Simulation summary

| Crystal | Symmetry | Case | measured | Theory | Remark | Result |
|---|---|---|---|---|---|---|
| MgTl2Cl4 (001) | C2/m | t_film = 15.1 Å | - | HISS | - | calculated smallest valence-to-conduction band gap at the same k-point 5.002 eV |
| Co2FeAl | I4/mmm | - | - | r²SCAN | - | mean density of states in a window of roughly ±0.4 eV centred on EF 0.382 states/eV per atom; degree of spin polarisation around EF -0.34 %; G_VRH 119.3 GPa; E_VRH 299.3 GPa; C11 390.5 GPa; C12 65.13 GPa |
| Rh4Ni5 (100) | I4/mmm | t_film = 15.5 Å | - | HSE | - | highest spin moment of any atom 1.250 Bohr magnetons |
| BaYCu2Ge2 | P-3m1 | neutral Ba antisite on the Y site, 24-atom host supercell, chemical potentials taken from the elemental phases | - | HSE | doubtful: it includes the strain energy of another functional's geometry | energy of formation 3.00 eV |
| tantalum dioxide fluoride | Imma | neutral F vacancy, supercell of 32 atoms | undoped TaO2F (perovskite-type with empty A site, Pm-3m): band gap 4.1 eV (powder, diffuse reflectance) | r²SCAN | - | calculated largest energy gap near the Fermi level 3.025 eV; calculated HOMO-LUMO energy gap ΔEHL 0.000 eV |
| Mg3Y3AgCuZn | P-6 | neutral Mg antisite on the Y site, supercell of 27 atoms | - | r²SCAN | - | mean density of states in a window of roughly ±0.4 eV centred on EF 0.723 states/eV per atom |
| V11Ru | Immm | (001) surface, 6.2 Å film | - | GGA-PBEsol | - | E_surf 2.99 J m⁻² |
| HfNbAg (100) | P4/nmm | t_film = 5.1 Å | - | r²SCAN | - | E_surf 2.01 J m⁻² |
| TiMo3S2Te6 | Pm | vanadium on the Mo site (next to 2 S and 4 Te), 1/6 substitution | - | rVV10 | - | mean density of states in a window of roughly ±0.4 eV centred on EF 0.557 states/eV per atom |
| Mo8Ru (110) | I4/mmm | t_film = 13.2 Å | - | HISS | - | calculated band gap 0.00 eV |
| orthorhombic LuFeO3 (100) | Pnma | t_film = 11.0 Å | - | r2SCAN+rVV10 | doubtful: it includes the strain energy of another functional's geometry | E_surf 1.56 J m⁻² |
| wurtz-stannite Cu2CdSiS4 | - | Se on the Cu site, 1/8 substitution | - | HSE | doubtful: it includes the strain energy of another functional's geometry | energy of substitution 2.89 eV |